DFT results

Calculations on Sr3Ta2O8 (C2/c, monoclinic) with an estimate of Ce³⁺'s light (r2SCAN+U ΔSCF and a learned potential's force constants, scaled to measurement) yield an est. Ce(III) 5d-to-4f transition energy in emission of 2.64 eV.
Calculations on the (11-20) surface plane of Ti3Mn2Rh (P-3m1, trigonal) (slab: large) with the study of adsorption in BEEF-vdW (on RPBE's structures) yield a σ_BEEF-vdW(ΔE_ads(O)) of 0.24 eV.
Calculations on Na3Ba9Pd2 (P-3m1, trigonal) with DFT (r2SCAN) yield a net spin moment of 0.00 μB/atom.
With HSEsol, we obtain for Sr8Hg7CdS16 (P-1) a formation energy of -1.28 eV atom⁻¹.
Calculations on a neutral Se vacancy in BiScSe3 (P21/m) (Se-rich) with DFT (r2SCAN) yield a formation energy E_f of 1.50 eV.
With DFT (r2SCAN), we obtain for Mn6ZnGaN2 (P4/mmm, tetragonal) a formation energy of -0.40 eV atom⁻¹.
Calculations on MgMo3S4 (P-1, triclinic) with hybrid DFT (HSE06) yield a calculated direct gap E_g^dir of 2.00 eV and a calculated band-gap energy (incl. SOC) of 1.86 eV.
Experimentally, CaGa2S4 (P21/c) has a volume of 22.55 Å³/atom (270 K, diffraction). With DFT (r2SCAN), we obtain for calcium gallium sulfide (Cccm, orthorhombic) an average volume per atom of 22.2 A^3/atom.
Calculations on CaBi2Se4 (P2/m, monoclinic) with hybrid DFT (HSE06) yield a calculated direct gap E_g^dir of 1.59 eV, a volumetric mass density of 6.17 g/cm3 and an E_hull (compound itself excluded from the hull) of 56 meV/atom.
Calculations on La4PdCu3 (Pmm2, orthorhombic) with DFT (PBEsol) yield a formation energy of -0.28 eV atom⁻¹.
With DFT (r2SCAN), we obtain for Sc31GaO32(O2)16 (Cm, monoclinic) a formation energy of -3.09 eV atom⁻¹.
Calculations on Au2HfAl (Fm-3m, cubic) with DFT (r2SCAN) yield a formation energy of -0.52 eV atom⁻¹.
With hybrid DFT (HSE06), we obtain for ordered Cd0.75Zn0.25Se (P-43m, cubic) a calculated direct gap E_g^dir of 1.63 eV, a calculated band-gap energy (incl. SOC) of 1.49 eV, a volumetric mass density of 5.43 g/cm3 and an E_hull (compound itself excluded from the hull) of 9 meV/atom.
With the study of doping limits (r2SCAN+rVV10, against HSE06's band edges), we obtain for TlSbP2S6 (P21, monoclinic) a p-type doping limit relative to the valence band maximum of 0.60 eV.
With DFT (r2SCAN), we obtain for Mn3CoRu9 (P1, triclinic) a formation energy of 0.07 eV atom⁻¹.
With hybrid DFT (HSE06), we obtain for Li2SnSe3 (Cc, monoclinic) a calculated band gap of 2.21 eV.